Simulation summary

## ordered Si0.5Ge0.5 in R3m, No. 160, under biaxial strain of +1% in the (0001) plane, other dimensions fixed
PET-MAD-S 1.6 (machine-learned potential) results
remark: without LO-TO splitting
top zone-centre optical mode: 450 cm^-1
observed: Si0.5Ge0.5 (diamond-type random alloy, Fd-3m): highest zone-centre phonon 490 cm⁻¹ (film, 300 K, Raman scattering)

## ZrTiN2 in P4/mmm
GGA-PBEsol results
remark: without LO-TO splitting
top zone-centre optical mode: 581 cm^-1

## B1 indium nitride, ε_[001] = +0.8%, uniaxial
GFN1-xTB (tight binding) results
remark: without LO-TO splitting
top zone-centre optical mode: 261 cm^-1
observed: InN (F-43m): highest zone-centre phonon 457 cm⁻¹ (film, Raman scattering)

## potassium magnesium hydride in Pm-3m, No. 221, under biaxial strain of +1.5% in the (001) plane, other dimensions fixed
SevenNet-l3i5 (machine-learned potential) results
remark: without LO-TO splitting
top zone-centre optical mode: 896 cm^-1

## Na5LiS6 in Amm2, No. 38, at a pressure of 1 GPa
GGA-PBE results
remark: without LO-TO splitting
top zone-centre optical mode: 457 cm^-1

## cubic perovskite calcium zirconate
rigid-ion Morse (force field) results
remark: without LO-TO splitting
top zone-centre optical mode: 926 cm^-1

## lithium bromide in P63mc, No. 186, using the LiCl cell parameters
GGA-PBEsol results
remark: without LO-TO splitting
top zone-centre optical mode: 419 cm^-1
observed: LiBr (Fm-3m): highest zone-centre phonon 171 cm⁻¹ (film, 295 K, far-infrared transmission minimum)

## AsSbSTe2 in R3m, No. 160, at a pressure of 1 GPa
PBE+D3(BJ) results
remark: without LO-TO splitting
top zone-centre optical mode: 215 cm^-1

## CaMn2PAs in I4mm, No. 107
MACE-MPA-0 (machine-learned potential) results
remark: doubtful: it relaxed to a cell whose proportions differ from the given one's by over 8%; without LO-TO splitting
top zone-centre optical mode: 342 cm^-1

## AgBiTa2O7 in P4/mmm, No. 123
MACE-MPA-0+D3(BJ) (machine-learned potential) results
remark: without LO-TO splitting
top zone-centre optical mode: 889 cm^-1

## WMoSe2Te2 in P-6m2, +0.75% uniaxial strain along [1-100]
rVV10 results
remark: without LO-TO splitting
top zone-centre optical mode: 277 cm^-1

## In3ScAl2N6 in P31m, No. 157, ε_[11-20] = -2.4%, uniaxial
r²SCAN results
remark: without LO-TO splitting
top zone-centre optical mode: 703 cm^-1